Simulation summary

1. L21 MnCo2Si, +3% equibiaxial strain in (110): v2-sregTM electronic density of states near the Fermi level (within about 0.2 eV) 0.326 states/eV per atom, mean magnitude of the group velocity on the Fermi surface 4.873 10⁵ m/s, spin polarization around the Fermi energy 99.51 %, largest atomic spin magnetic moment 3.016 μB; vs lab value: unstrained MnCo2Si (Heusler, Fm-3m): ordered moment 3.57 μB (for Mn)
2. SrSnS2 (space group Cm), on the lattice of SrSnSe2: HSEsol theoretical lowest direct band-gap energy E_dir 1.319 eV
3. Cr3MnSn2 (space group P4mm): DFT (PBEsol) enthalpy of formation 0.27 eV atom⁻¹
4. LiGaSe2 (space group #115): BEEF-vdW frequency of the lowest Γ-point optical mode (negative values denote imaginary frequencies) 18.44 cm-1
5. Ni3In2Bi (space group P6/mmm): DFT (r2SCAN) density 9.650 g cm⁻³, average nearest-neighbor distance ⟨d_NN⟩ 2.653 Å, a-axis length 5.300 Å, c-axis lattice parameter 4.348 Å, mean Bi-site bond distance (CN = 6) 2.650 Å
6. V4C3 (space group #12): r2SCAN+SOC cell volume per atom 9.9 Å^3/atom
7. SnSi6C (space group #156): DFT (r2SCAN) a-axis length 3.751 Å, c-axis lattice parameter 12.63 Å, density 3.229 g cm⁻³, average nearest-neighbor distance ⟨d_NN⟩ 2.281 Å
8. TlSiP (space group #160): DFT (PBEsol) C44 29.48 GPa, ν_H 0.271, longitudinal sound velocity v_l (polycrystalline) 4.274 km/s, polycrystalline transverse sound velocity 2.396 km/s, θ_D from the mean sound velocity 273.9 K
9. MgS2 (space group #166): DFT (r2SCAN) theoretical E_g 1.36 eV
10. Al5P4Sb (space group Cm): hybrid DFT (HSE06) cell volume per atom 22.0 Å^3/atom
11. NiPt (space group #221): DFT (LDA) (remark: doubtful) mean magnitude of the group velocity on the Fermi surface 2.977 10⁵ m/s
12. Ag2GeS3 (space group #9), -0.5% equibiaxial strain in (010): DFT (r2SCAN) theoretical lowest direct band-gap energy E_dir 0.910 eV; vs lab value: unstrained Ag2GeS3 (Cmc21): smallest direct gap 2.13 eV (powder, UV-vis diffuse reflectance)
13. Y2Pt3Cu (space group R-3m), on the lattice of Y2Ru3Cu: hybrid DFT (HSE06) theoretical E_g 0.00 eV
14. RhCuAl3 (space group #107): MACE-MPA-0 (machine-learned potential) frequency of the lowest Γ-point optical mode (negative values denote imaginary frequencies) 90.00 cm-1
15. Al2CO (space group #166): DFT (r2SCAN) (remark: without LO-TO splitting) highest phonon wavenumber at q = 0 (without LO–TO splitting) 786 cm-1
16. ordered Mg0.75Zn0.25O (space group #166): DFT (PBEsol) enthalpy of formation -2.43 eV atom⁻¹